Calculated properties

tetragonal CdNaPSe4 (space group I-4); r2SCAN meta-GGA; volume 30.6 Å^3/atom
rhombohedral HgCaO2 (space group R-3m); DD-r²SCANH; calculated E_g (direct) 5.279 eV
tetragonal TiZr2HfO8 (space group I-42m), (001) in-plane biaxial strain of +1%; HSEsol; calculated E_g (direct) 5.248 eV
chernovite-(Y) (YAsO4); DFT (PBEsol); volume 13.1 Å^3/atom; vs experiment: volume = 12.40 Å³/atom (diffraction)